Calculated properties

We ran PBEsol on Sr$_{2}$ScO$_{3}$Cl (space group P4/nmm) (uniaxial [110] strain of +3%) and found that its average electronic part of the relative permittivity is 3.902 and its isotropically averaged refractive index n(λ → ∞) is 1.975.
When hexagonal Gd2O2S (space group P-3m1) is calculated with HSE06, the maximum spin magnetic moment on a single atom is 6.939 μB. In the lab, Gd2O2S (P-3m1) shows an ordered moment of 6.78 μB (powder, for Gd, 1.8 K, magnetisation plateau above 12 T).
We ran PBEsol on ScFeO$_{3}$ (space group Amm2) (remark: not the ground state) and found that its volume per atom is 12.3 Å³ per atom.
We ran PET-OMAD-S (machine-learned potential) on Mg$_{4}$ZnCd$_{3}$Hg$_{4}$ (space group P$\bar{4}$3m) and found that its formation enthalpy is -0.03 eV atom⁻¹.
We ran r2SCAN on Ga3NO3 (space group R-3m) and found that its calculated smallest valence-to-conduction band gap at the same k-point is 2.459 eV.
When Mg$_{3}$Sc$_{4}$Cu (space group P4/mmm) is calculated with SevenNet-0 (machine-learned potential) (remark: doubtful: it relaxed to a cell whose proportions differ from the given one's by over 8%), the volume per atom is 21.7 Å³ per atom.
We ran PBEsol on Cs$_{2}$RbKH$_{4}$ (space group P4/mmm) (remark: doubtful: the cell and its end members may not have kept one structure) and found that its formation energy referenced to the Pm$\bar{3}$m phases of Rb$_{3}$KH$_{4}$ and Cs$_{3}$KH$_{4}$ is 7.051 meV per atom.
When RuCuAl4 (space group R-3m) is calculated with r2SCAN, the density of electronic states g(E) within roughly 0.2 eV on either side of the Fermi level is 0.354 states/eV per atom, the ħω_p (directional average) is 5.826 eV, the in-plane Drude plasma frequency is 6.562 eV, the unscreened plasma frequency along c is 3.960 eV, the ρ × λ (directional average) is 11.98 10⁻¹⁶ Ω m² and the in-plane ρλ product is 9.739 10⁻¹⁶ Ω m².
We ran r2SCAN on YLuPAsO$_{8}$ (space group I$\bar{4}$m2) and found that its lattice parameter along the a axis is 6.932 Å, its unit cell dimension c is 6.131 Å, its ρ$_{calc}$ is 5.611 g/cm³ and its mean distance to the closest neighbouring atom is 1.724 Å.
We ran PBEsol on NaYSeTe (space group I212121) (remark: doubtful: it relaxed to a cell whose proportions differ from the given one's by over 8%; without LO-TO splitting) and found that its highest-frequency Γ mode without LO–TO splitting is 230 cm-1.
When Ni$_{2}$Ge (space group P6$_{3}$/mmc) (+0.5% (11$\bar{2}$0) biaxial strain) is calculated with r2SCAN, the lowest q = 0 optical phonon frequency ν$_{opt}$ (minus sign if imaginary) is 96.69 cm-1.
When AgAlO2 (space group I-42d) is calculated with PET-OMAD-S (machine-learned potential), the Θ$_{D}$ (elastic) is 323.0 K.
When SrAg$_{2}$Te$_{2}$ (space group I4/mmm) is calculated with PBEsol, the formation enthalpy is -0.66 eV atom⁻¹.
We ran MS-B86bl on RhIn$_{2}$ (space group Cmc2$_{1}$) (remark: doubtful: it includes the strain energy of another functional's geometry) and found that its formation enthalpy is -0.30 eV atom⁻¹.
When CuGeP$_{2}$ (space group I$\bar{4}$2d) is calculated with MS0, the formation enthalpy is -0.01 eV atom⁻¹.
We ran HSE06 on Zr$_{4}$PdAu (space group Cmmm) and found that its volume per atom is 20.6 Å³ per atom.